Computed values

[DFT-r2SCAN] HfRuVN3 in Imm2 (remark: doubtful: a missing or small moment may come from starting with too little spin, or none): N(E) within ~0.2 eV of E_F = 0.429 states/eV per atom
[DFT (LDA)] NiSi2 in Fm-3m, +3.6% biaxial strain in the (111) plane, other dimensions held: N(E) within ~0.2 eV of E_F = 0.322 states/eV per atom, mean Fermi speed = 6.883 10⁵ m/s, direction-averaged ω_p = 5.893 eV, bare in-plane plasma frequency ω_p,ab = 6.018 eV, ω_p ∥ c = 5.635 eV, directionally averaged resistivity–mean free path product = 11.73 10⁻¹⁶ Ω m² [measured: unstrained NiSi2 (Fm-3m): plasma energy 4.6 eV (Drude fit to optical constants); unstrained NiSi2 (Fm-3m): plasma energy 4.6 eV]
[DFT-r2SCAN] Sc2MnCo2Sn in P-3m1, no. 164: N(E) within ~0.2 eV of E_F = 0.289 states/eV per atom, DOS spin polarization near E_F = 46.69 %, max. atomic spin moment m_s = 3.705 μB
[MS1] MgPtPd2 in P4/mmm, no. 123: N(E) within ~0.2 eV of E_F = 0.947 states/eV per atom, mean Fermi speed = 3.976 10⁵ m/s
[PBEsol+SOC] Heusler CrFe2Ga (remark: doubtful: the run may have ended in a false, metastable or unconverged electronic or spin state): N(E) within ~0.2 eV of E_F = 1.748 states/eV per atom, max. atomic spin moment m_s = 0.311 μB, largest single-atom μ_orb (magnitude) = 0.007 μB
[HSE12s+SOC] Sr2Ni2Ru2Si3Ge in C2, no. 5, +1.5% biaxial strain in the (001) plane: N(E) within ~0.2 eV of E_F = 0.243 states/eV per atom, strain energy = 4.573 meV per atom, direction-averaged in-plane stress σ_ip (positive for tension) = 2.679 GPa
[DFT (LDA)] MoIr3 in P6_3/mmc, no. 194, -0.75% biaxial strain in the (0001) plane: N(E) within ~0.2 eV of E_F = 0.544 states/eV per atom
[r²SCAN+rVV10] MnPd2Pb in Fm-3m: N(E) within ~0.2 eV of E_F = 0.422 states/eV per atom, mean Fermi speed = 7.552 10⁵ m/s, DOS spin polarization near E_F = -0.37 %, max. atomic spin moment m_s = 4.346 μB
[DFT-r2SCAN] PtSeTe in P-3m1, -0.75% uniaxial strain along [1-100]: N(E) within ~0.2 eV of E_F = 0.355 states/eV per atom
[DFT (LDA)] ZnGeN2 in P63/mmc (remark: doubtful): N(E) within ~0.2 eV of E_F = 0.376 states/eV per atom
[SCAN] NbRuZn2 in P4/mmm, no. 123: N(E) within ~0.2 eV of E_F = 0.601 states/eV per atom, mean Fermi speed = 5.553 10⁵ m/s
[DFT-r2SCAN] titanium mononitride in R3m, no. 160: N(E) within ~0.2 eV of E_F = 0.188 states/eV per atom, mean Fermi speed = 2.669 10⁵ m/s, direction-averaged ω_p = 1.756 eV, bare in-plane plasma frequency ω_p,ab = 1.852 eV, ω_p ∥ c = 1.547 eV, directionally averaged resistivity–mean free path product = 43.01 10⁻¹⁶ Ω m² [measured: TiN (Fm-3m): plasma energy 7 eV]
[vdW-DF3-opt2] PdNb2Te6 in C2/m, no. 12: N(E) within ~0.2 eV of E_F = 0.291 states/eV per atom
[AM05] lutetium nickel borocarbide in I4/mmm, no. 139, +1.5% uniaxial strain along [001]: N(E) within ~0.2 eV of E_F = 0.509 states/eV per atom, strain energy = 2.118 meV per atom, uniaxial stress (tension positive) = 4.351 GPa
[vdW-DF-cx] Sc3Sb2Se in Immm, no. 71, -2.4% uniaxial strain along [100]: N(E) within ~0.2 eV of E_F = 0.387 states/eV per atom
[vdW-DF3-opt1] Mo2Si3C5 in R3m, no. 160, -1% uniaxial strain along [0001]: N(E) within ~0.2 eV of E_F = 0.340 states/eV per atom, strain energy = 1.540 meV per atom, uniaxial stress (tension positive) = -4.178 GPa
[TM] InRuAs in P-62m, no. 189, on the lattice of MgRuAs: N(E) within ~0.2 eV of E_F = 0.604 states/eV per atom
[DFT-HSE06] ZrNbGe2Sb2 in P4mm, no. 99: N(E) within ~0.2 eV of E_F = 0.233 states/eV per atom, arithmetic mean of the Voigt and Reuss shear moduli = 92.75 GPa, E_VRH = 222.5 GPa, C11 = 220.0 GPa, C12 = 72.51 GPa, C13 = 66.36 GPa
[DFT (LDA)] Y2PtTe in R-3m: N(E) within ~0.2 eV of E_F = 0.587 states/eV per atom, mean Fermi speed = 3.421 10⁵ m/s
[HISS+SOC] Mg3ZrCu4 in Im-3m: N(E) within ~0.2 eV of E_F = 0.602 states/eV per atom
[DFT-r2SCAN] WTiCN in R3m, no. 160, at 7.5 GPa: N(E) within ~0.2 eV of E_F = 0.310 states/eV per atom, mean Fermi speed = 6.641 10⁵ m/s
[DFT-r2SCAN] CoAuCu in P3m1, no. 156, +3% biaxial strain in the (11-20) plane, other dimensions held: N(E) within ~0.2 eV of E_F = 0.692 states/eV per atom, mean Fermi speed = 4.230 10⁵ m/s, DOS spin polarization near E_F = -60.49 %, max. atomic spin moment m_s = 2.101 μB, strain energy = 24.25 meV per atom, direction-averaged in-plane stress σ_ip (positive for tension) = 8.691 GPa
[DFT (LDA)] Au3AsTe4 in I-42m, no. 121: N(E) within ~0.2 eV of E_F = 0.469 states/eV per atom
[WC] ω-niobium metal: N(E) within ~0.2 eV of E_F = 0.935 states/eV per atom, mean Fermi speed = 4.494 10⁵ m/s
[PBEsol+SOC] FePt2Cu in P4/mmm, no. 123: N(E) within ~0.2 eV of E_F = 0.673 states/eV per atom, max. atomic spin moment m_s = 2.948 μB, largest single-atom μ_orb (magnitude) = 0.066 μB
[DFT-r2SCAN] NbW in Pm-3m: N(E) within ~0.2 eV of E_F = 0.639 states/eV per atom, mean Fermi speed = 7.687 10⁵ m/s, direction-averaged ω_p = 8.247 eV, directionally averaged resistivity–mean free path product = 6.819 10⁻¹⁶ Ω m², ΔE relative to Cmmm = 5.28 meV per atom
[WC] Pd2HfGe2 in I4/mmm, no. 139: N(E) within ~0.2 eV of E_F = 0.523 states/eV per atom
[r²SCAN+SOC] TaW3 in Immm, no. 71, +1% biaxial strain in the (001) plane: N(E) within ~0.2 eV of E_F = 0.335 states/eV per atom, mean Fermi speed = 7.485 10⁵ m/s, strain energy = 4.723 meV per atom, direction-averaged in-plane stress σ_ip (positive for tension) = 4.450 GPa
[N12] RuPtZnAl in F-43m, no. 216: N(E) within ~0.2 eV of E_F = 0.303 states/eV per atom, mean Fermi speed = 7.565 10⁵ m/s, arithmetic mean of the Voigt and Reuss shear moduli = 92.86 GPa, E_VRH = 241.8 GPa, C11 = 311.0 GPa, C12 = 150.0 GPa
[SCAN+rVV10] Cu2Te2Se in C2/m, no. 12, on the lattice of Ag2Te2Se (remark: doubtful: the cell isn't fully relaxed): N(E) within ~0.2 eV of E_F = 0.684 states/eV per atom
[DFT-r2SCAN] RhPt5 in Cmmm: N(E) within ~0.2 eV of E_F = 1.787 states/eV per atom
[HSEsol] Gd3AlC in Pm-3m: N(E) within ~0.2 eV of E_F = 0.338 states/eV per atom, DOS spin polarization near E_F = -30.35 %, max. atomic spin moment m_s = 7.023 μB